CaNiIn2, (001) thin film, ca. 8 Å thick, outermost indium exchanged for cadmium; PBEsol; DOS near EF (about ±0.2 eV) 0.545 states/eV per atom
DyAgSb2 in P4/nmm, no. 129; TASK; net magnetic moment μ 1.21 μB per atom [experimental value: saturation moment per atom = 2.525 μB (in a saturating field, in the basal plane, 2 K, magnetisation)]
NbSeI3 in C2/c, no. 15, phosphorus at the selenium position (PSe), sublattice concentration 1/8; HISS; theoretical widest gap in the density of states around EF 1.351 eV; theoretical energy of the lowest unoccupied state relative to the highest occupied state 1.351 eV; net spin magnetic moment per cell 1 μB; largest local spin magnetic moment μ_spin 0.400 μB
Ru2PtGa3 in P4/mmm, no. 123; r²SCAN+rVV10; DOS near EF (about ±0.4 eV) 0.439 states/eV per atom
Ta2V2C3 in C2/m, no. 12, (001)-oriented surface, film 14.9 angstroms in thickness; PET-OMAD-S (machine-learned potential); E_surf 2.32 J m-2
Hf2Zn3 in Cmcm, no. 63; HISS; theoretical Eg 0.00 eV
Mo4S2Se3Te3 in P1, neutral Mo vacancy (next to 2 S, 1 Se and 3 Te), 24-atom cell; HSE06; theoretical widest gap in the density of states around EF 0.269 eV; theoretical energy of the lowest unoccupied state relative to the highest occupied state 0.269 eV
BaFeSi3 in I4mm, no. 107; HISS; DOS near EF (about ±0.4 eV) 0.321 states/eV per atom
Ce2Pt2In in P4/mbm, no. 127; HSE12s (remark: doubtful: the average over energy may be far from the value at the Fermi level itself, and can even change the other way); DOS near EF (about ±0.4 eV) 0.827 states/eV per atom
YSc4InN6 in P-3m1, no. 164, phosphorus at the nitrogen position (PN) (next to 3 Sc and 3 Y), sublattice concentration 1/18; evGW0@r²SCAN; theoretical widest gap in the density of states around EF 0.812 eV; theoretical energy of the lowest unoccupied state relative to the highest occupied state 0.812 eV
Cd3SSeTe in P63mc; PET-OMAD-S (machine-learned potential); polycrystalline shear modulus in the Voigt-Reuss-Hill approximation 12.62 GPa; Hill-averaged Young's modulus 34.83 GPa; elastic stiffness constant C11 68.99 GPa; elastic stiffness constant C12 44.56 GPa; elastic stiffness constant C13 30.69 GPa; elastic stiffness constant C33 87.54 GPa
Sc3Cu4Ge4 in Immm, Li substituting for Cu, 12.5% Li; r2SCAN; cell parameter a 4.006 Å; unit cell dimension b 6.523 Å; c 13.31 Å; average of the 5 shortest interatomic distances from the doping site 2.466 Å; relative change in volume per atom 0.484 %
HfNbSn2S8, neutral tin monovacancy (VSn) (site 2 of 2) in a sheet, 36-atom host supercell; HSE06; DOS near EF (about ±0.4 eV) 0.217 states/eV per atom
BaHBrCl in Pm; PET-MAD-S 1.6 (machine-learned potential); polycrystalline shear modulus in the Voigt-Reuss-Hill approximation 7.81 GPa; Hill-averaged Young's modulus 21.52 GPa; highest zone-center phonon frequency of the computed cell 4429 cm⁻¹; formation energy referenced to the P2/m phases of BaHBr2 and BaHCl2 12.02 meV per atom; ν_VRH 0.377; longitudinal sound velocity vl (polycrystalline) 3.189 km s⁻¹
PdPtSb2 in P-3m1, no. 164, (10-10)-oriented surface, film 14.3 angstroms in thickness; HSE06; electron work function 4.68 eV
MgGd3AlS7 in P63, no. 173, neutral aluminum self-interstitial (Al_i), 24-atom host supercell; PBEsol; largest host-atom relaxation distance 0.369 Å
Al2B2P3As in P3m1; PET-MAD-S 1.6 (machine-learned potential) (remark: without LO-TO splitting); ω_max(Γ) 731 cm⁻¹
VW8 in I4/mmm, no. 139, (100)-oriented surface, film 18.8 angstroms in thickness; optB88-vdW; electron work function 3.76 eV
LaPdZn2Si in Imm2, no. 44; PBEsol; K0 103 GPa
RuCu3S4 in I-42m, no. 121, neutral sulfur on the ruthenium site (SRu), 32-atom host supercell; PBEsol; DOS near EF (about ±0.4 eV) 0.452 states/eV per atom
2H-niobium diselenide, gallium at the niobium position (GaNb), sublattice concentration 1/8; r²SCAN+rVV10; cell parameter a 3.492 Å; c 13.11 Å; average of the 6 shortest interatomic distances from the doping site 2.713 Å; relative change in volume per atom 2.382 %
In2Ga2N3As in Cm, no. 8, (010)-oriented surface, film 5.1 angstroms in thickness; r2SCAN; CBM depth below vacuum 4.51 eV
HfTa2N in P4/nmm, no. 129; PET-OMAD-S (machine-learned potential); cell volume per atom 14.8 Å³ per atom
WMoSSe3 in Pm; vdW-DF-C09; theoretical Eg 0.96 eV
In3Ga5N8 in Pm, neutral N vacancy (site 6 of 8), 32-atom cell, from the pure elements; PET-OMat-S (machine-learned potential); defect formation energy 1.76 eV
AlBiS2 in R-3m, no. 166, (11-20)-oriented surface, film 10.5 angstroms in thickness; mBEEF (remark: doubtful: it includes the strain energy of another functional's geometry); E_surf 0.39 J m-2
Ti6Ni2N in C2/m, (100) surface, 15.1 Å film; HSE06 (remark: doubtful: it includes the strain energy of another functional's geometry); E_surf 2.49 J m-2
BaFeCoP2 in I-4m2, no. 119, (100)-oriented surface, film 5.6 angstroms in thickness; r2SCAN; DOS near EF (about ±0.2 eV) 0.405 states/eV per atom; near-EF spin polarization -23.68 %; largest local spin magnetic moment μ_spin 2.374 μB
Hf2Pt9Ga in P4/mmm, no. 123, neutral gallium on the platinum site (GaPt) (site 3 of 4), 24-atom supercell, referenced to the pure elements; HSE06 (remark: doubtful: it includes the strain energy of another functional's geometry); defect formation energy 1.25 eV
AgCuSb in P4/nmm, (100) surface, 12.5 Å film; r2SCAN; average nearest-neighbour interatomic distance 2.658 Å; film thickness (nucleus to nucleus) 10.99 Å; smallest interatomic separation 2.590 Å
Mg2Rh2Si in P4/mbm, no. 127, neutral magnesium on the silicon site (MgSi), 40-atom host supercell; r2SCAN; DOS near EF (about ±0.4 eV) 0.344 states/eV per atom
SrNi4Sn2 in I4/mcm, (101) surface, 13.7 Å film; PBEsol; electron work function 3.75 eV